Formula; Space group; System; expt.; Theory; Remark; Result
CsAg2In2As3; P-4m2; +1.5% biaxial strain in the (001) plane, other dimensions held; -; SCAN; -; calculated VBM–CBM gap 0.00 eV
Co3NiSi8; Pm-3m; at 4 GPa; -; GFN1-xTB (tight binding); -; mean atomic volume 13.5 A^3/atom
AuCd; P6_3/mmc; -; AuCd (Pm-3m): volume 18.30 Å³/atom (diffraction); PET-OMat-S (machine-learned potential); -; mean atomic volume 23.3 A^3/atom
SnSeTe; P3m1; at 2 GPa; -; PBE+rVV10L; -; mean atomic volume 26.9 A^3/atom
La3FeAl2O9; P4/mmm; -2% biaxial strain in the (001) plane; -; PBEsol; -; strain perpendicular to the (001) plane 1.497 %
CaCd2P2; P-3m1; at 3 GPa; -; PBE+D3; -; hole effective mass (harmonic mean over directions) 0.197 m_e
KSrN; P4_2/mmc; -; -; PET-MAD-S 1.6 (machine-learned potential); without LO-TO splitting; highest optical phonon frequency at Γ 503 cm-1
CaHBO3; P2_1/c; -1% biaxial strain in the (001) plane; -; HSE06@PBE; -; calculated VBM–CBM gap 6.72 eV
VCrB7C; Pm; +2.25% biaxial strain in the (001) plane, other dimensions held; -; AM05; -; "N(E) within ~0.2 eV of EF 0.138 states/eV per atom; strain energy per atom 14.68 meV atom⁻¹; direction-averaged in-plane stress σip (positive for tension) 13.83 GPa"
ReNiP; Pnma; -; -; PBE; -; N(E) within ~0.4 eV of EF 0.587 states/eV per atom
HfZr2VN4; Pmm2; -; -; PBE; -; mean atomic volume 11.4 A^3/atom
Ga3AlAs4; P3m1; -; -; PBEsol+D3; -; hole effective mass (harmonic mean over directions) 0.129 m_e
YLuTa2O8; P2; +3% uniaxial strain along [100], other dimensions held; -; PBE; -; "strain energy per atom 9.060 meV atom⁻¹; uniaxial normal stress (compression negative) 7.982 GPa"
WMoS6; Amm2; -; -; rVV10; -; wavenumber of the lowest-lying optical phonon at the Brillouin zone centre (negative if imaginary) -100.8 cm-1
CrGeTe3; -; sheet, +2.4% biaxial strain in its plane; -; HSEsol; -; EA 4.35 eV
BiVSe4; P3m1; -; -; revPBE; -; "N(E) within ~0.2 eV of EF 0.776 states/eV per atom; degree of spin polarisation around EF 41.53 %; largest atomic spin magnetic moment 1.294 μ_B"
Na2ClBr; R-3m; -; -; SevenNet-0 (machine-learned potential); -; "GH 11.90 GPa; modulus of elasticity (Hill average) 30.10 GPa; stiffness matrix element C11 37.09 GPa; stiffness matrix element C12 13.03 GPa; stiffness matrix element C13 14.60 GPa; stiffness matrix element C33 33.13 GPa"
As2Te2Se; R3m; -; -; PBE+D4; -; mean atomic volume 25.3 A^3/atom
Ge7Si9; Pm; +2.4% biaxial strain in the (010) plane; -; PBEsol; -; "lattice parameter a 8.026 angstrom; unit-cell parameter b 3.882 angstrom; lattice parameter c 12.03 angstrom; mass density 3.577 g cm⁻³; ⟨dNN⟩ 2.407 angstrom; minimum first-shell distance around Ge 2.418 angstrom"
HfPtS4; P3m1; -; -; r2SCAN+D3(BJ); -; electron effective mass 0.59 m_e
trigonal GeSb4Te7; -; -; formation enthalpy -135.32 kJ/mol, or -0.11687 eV/atom (layered tetradymite-like, 298 K, silver-saturated, extrapolated from 455-505 K, EMF of galvanic cells); LDA; doubtful: it includes the strain energy of another functional's geometry; formation energy per atom -0.09 eV/atom
delta-TiN; -; +1.5% uniaxial strain along [001]; -; GFN1-xTB (tight binding); -; "strain energy per atom 1.954 meV atom⁻¹; uniaxial normal stress (compression negative) 3.765 GPa"
InVP2Br2; P-6m2; -; -; PBE+D3(BJ); -; "lattice parameter a 3.670 angstrom; lattice parameter c 11.75 angstrom; mass density 4.698 g cm⁻³; ⟨dNN⟩ 2.604 angstrom"
CaSnMoO6; P312; -; -; r²SCAN; doubtful; hole effective mass (harmonic mean over directions) 4.088 m_e
PtFe; Pm-3m; -; PtFe (P4/mmm): volume 13.80 Å³/atom (diffraction); BLYP; not the ground state; mean atomic volume 15.1 A^3/atom
MgZnO2; Pmn21; -; -; PET-OMAD-S (machine-learned potential); -; mean atomic volume 11.9 A^3/atom
ScTaO4; P-4m2; -; -; GW (G0W0@PBE); -; calculated min. direct gap 4.368 eV
Pd8Ge3Si; Pmm2; at 8 GPa; -; WC; -; N(E) within ~0.4 eV of EF 0.440 states/eV per atom
PtCoCu2; R3m; -; -; SevenNet-l3i5 (machine-learned potential); -; "GH 63.98 GPa; modulus of elasticity (Hill average) 171.4 GPa; stiffness matrix element C11 309.5 GPa; stiffness matrix element C12 149.1 GPa; stiffness matrix element C13 98.16 GPa; stiffness matrix element C33 296.4 GPa"
Sr3FeWO7; I4mm; -; -; CHGNet 0.3.0 (machine-learned potential); -; mean atomic volume 14.2 A^3/atom
CdO; Fm-3m; -; a = 4.69 Å (sodium chloride structure, 298 K), density 8150 kg/m³, or 8.15 g/cm³ (cubic, 298 K); PBE; -; "lattice parameter a 4.762 angstrom; mass density 7.901 g cm⁻³; ⟨dNN⟩ 2.381 angstrom"
GeSi3; P3m1; -; -; GFN1-xTB (tight binding); -; mean atomic volume 22.6 A^3/atom